First-principles data

When CuFe2S3 (Pnma) is measured, the ordered moment is 3.2 μB (for Fe, roughly). When orthorhombic CuFe₂S₃ is calculated with optB86b-vdW, the spin moment of Fe is 2.63 μB.

When FePS3 (C2/m) is measured, the ordered moment is 4.52 μB (monoclinic layered, single crystal, for Fe, 2 K, single-crystal neutron diffraction). When iron phosphorus trisulfide in C2/m, #12 is calculated with revPBE+D3 (remark: D3 may have made this false), the spin moment of Fe is 3.29 μB.

As measured, CuFeS2 (I-42d) has an ordered moment of 3.85 μB (for Fe). We ran r2SCAN0 on chalcopyrite copper iron sulfide and found that its spin moment of Fe is 3.82 μB.

In experiments on Cs2NaFeCl6 (Fm-3m), the ordered moment is 3.4 μB (for Fe, 1.5 K, neutron powder diffraction). We ran r2SCAN0 on double perovskite cesium sodium iron chloride in Fm-3m, #225 and found that its spin moment of Fe is 4.21 μB.

When copper iron selenide in P-42m, #111 is calculated with DFT (LDA), the spin moment of Fe is 2.14 μB.

When orthorhombic perovskite thulium orthoferrite is calculated with PBE+D3 (remark: 4f moments left out), the spin moment of Fe is 3.49 μB.

When FeV2O4 (Fd-3m) is measured, the ordered moment is 0.85 μB (spinel, for V). We ran r2SCAN+D3 on cubic FeV₂O₄ (remark: D3 may have made this false) and found that its spin moment of Fe is 3.50 μB and its spin moment of V is 1.62 μB.

We ran DFT-r2SCAN on Fe2BP3O12 in P63/m and found that its spin moment of Fe is 3.91 μB.

In experiments on FeCO3 (R-3c), the ordered moment is 5 μB (calcite type, for Fe, neutron diffraction). We ran r2SCAN0 on siderite (FeCO3) in R-3c and found that its spin moment of Fe is 3.53 μB.

We ran PBE+D3 on cohenite (iron carbide) and found that its spin moment of Fe is 1.81 μB.

When marcasite FeTe2 in Pnnm is calculated with DFT (LDA), the spin moment of Fe is 0.00 μB.

When Fe7C3 in Pnma is calculated with r2SCAN0 (remark: it relaxed far from the starting structure), the spin moment of Fe is 3.34 μB.

In the lab, Fe3Al (Fm-3m) shows an ordered moment of 1.46 μB (D03, for Fe, Fe1 site). We ran DFT-PBEsol on Fe3Al in Fm-3m and found that its spin moment of Fe is 2.33 μB.

When almandine garnet Fe₃Al₂Si₃O₁₂ is calculated with optB88-vdW, the spin moment of Fe is 3.42 μB.

We ran DFT-PBEsol on SrFe12O19 in P63/mmc and found that its spin moment of Fe is 3.06 μB and its spin moment of O is 0.10 μB.

When Heusler Fe₂VSn is calculated with RPBE, the spin moment of Fe is 1.66 μB and the spin moment of V is 0.00 μB.

We ran revPBE on filled skutterudite LaFe₄Sb₁₂ and found that its spin moment of Fe is 0.36 μB.

In the lab, FeBO3 (R-3c) shows an ordered moment of 4.7 μB (for Fe, 77 K). We ran rVV10 on calcite-type FeBO3 in R-3c and found that its spin moment of Fe is 3.67 μB.

In experiments on HoFeO3 (Pnma), the ordered moment is 4.6 μB (for Fe, neutron diffraction). When HoFeO3 in Pnma is calculated with B3LYP (remark: 4f moments left out), the spin moment of Fe is 3.92 μB.

When BaFe2Se3 (Pnma) is measured, the ordered moment is 2.8 μB (orthorhombic Pnma, powder, for Fe, neutron scattering). When BaFe₂Se₃ (barium iron selenide) in Pnma, #62 is calculated with PBE+D3, the spin moment of Fe is 2.75 μB.

We ran DFT-HSE06 on Fe₂MnGa intermetallic in Fm-3m, #225 and found that its spin moment of Fe is 3.13 μB and its spin moment of Mn is 4.05 μB.

Measurements on Fe3Sn2 (R-3m) find an ordered moment of 2.1 μB (single crystal, for Fe, 5 K, saturation magnetization per Fe). We ran rev-vdW-DF2 on kagome Fe₃Sn₂ and found that its spin moment of Fe is 2.12 μB.

As measured, Ca2Fe2O5 (Pnma) has an ordered moment of 4.5 μB (for Fe, 4.2 K). We ran revPBE on Ca2Fe2O5 in Pnma and found that its spin moment of Fe is 3.54 μB.

As measured, Fe2GeO4 (Fd-3m) has an ordered moment of 3 μB (for Fe, give or take 0.1, in a non-coplanar order with six propagation vectors, by neutron diffraction, on a single crystal). When brunogeierite (iron orthogermanate) is calculated with BEEF-vdW, the spin moment of Fe is 3.45 μB.